First-principles data

GeN2OSi(001) surface (space group No. 4), film 9.6 angstroms in thickness / DFT-PBEsol / surface energy per unit area: 1.58 J m⁻²
BiSbSeTe2 (space group No. 160) / r2SCAN+D3(BJ) / cell parameter a: 4.249 angstrom / length of lattice vector c: 30.57 angstrom / ρ: 6.931 g cm⁻³ / mean nearest-neighbour distance: 3.013 angstrom / average spacing between neighboring layers: 10.19 angstrom
α-Bi(11-20) surface, film 13.6 angstroms in thickness / DFT-PBEsol / computed bandgap: 0.00 eV [observed: bulk Bi (R-3m): smallest direct gap = 0.01 eV (0 K, L-point gap of a semimetal, indirect band overlap)]
LuScGaAlO6 (space group R3) / SevenNet-0 (machine-learned potential) / mean atomic volume: 10.8 A^3/atom
HLi (space group No. 139), Mn_Li, -1% (001) epitaxial strain, dopant fraction 1/27 / DFT-PBEsol / cell parameter a: 2.781 angstrom / length of lattice vector c: 3.957 angstrom / mean dopant-site bond length (CN = 6): 1.720 angstrom / change in average atomic volume: -0.637 %
ordered Zr0.25Ti0.75Si2 (space group No. 38), Ge_Si (next to 2 Si and 4 Ti), with 12.5% germanium / DFT-r2SCAN / mean density of states in a window of roughly ±0.4 eV centred on E_F: 0.270 states/eV per atom
Sr2TiNbO6 (space group P4/mmm) / DFT-PBEsol / formation energy: -3.11 eV/atom
GaTe (space group No. 160), sheet, 1L / HSE06@PBE / computed lowest direct bandgap: 2.638 eV [observed: GaTe (P63/mmc): smallest direct gap = 1.45 eV (film, optical transmission)]
In2Te5 (space group No. 36) / PET-OMat-S+D3(BJ) (machine-learned potential) / formation energy: -0.20 eV/atom [observed: In2Te5 (phase not stated): formation enthalpy = -0.2596 eV/atom (298.15 K)]
Au5CuSn6 (space group No. 164), Zn_Au (site 2 of 3), with 6.67% zinc / DFT-PBEsol / mean density of states in a window of roughly ±0.4 eV centred on E_F: 0.330 states/eV per atom
rock-salt CNb(001) surface (space group No. 225), film 8.9 angstroms in thickness / PET-OMat-S (machine-learned potential) / surface energy per unit area: 1.09 J m⁻² [observed: CNb (Fm-3m): mean surface energy = 2.35 J/m²]
ordered Hf0.5Zr0.5C (space group No. 59), V_C[0] (next to 2 Hf and 4 Zr), supercell of 32 atoms / DFT-PBE / mean density of states in a window of roughly ±0.4 eV centred on E_F: 0.203 states/eV per atom
NbGeSb (space group P4/nmm), (100) surface, 7.4 Å film / DFT-PBEsol / WF: 4.39 eV
Ir2Se3 (space group No. 60), Co_Ir, with 12.5% cobalt / DFT-PBEsol / computed highest occupied to lowest unoccupied eigenvalue gap: 0.000 eV
LuIn3Al4O12 (space group R3) / SevenNet-l3i5 (machine-learned potential) / formation energy: -2.50 eV/atom
NbS4W (space group No. 8) / rSCAN / mean density of states in a window of roughly ±0.2 eV centred on E_F: 0.415 states/eV per atom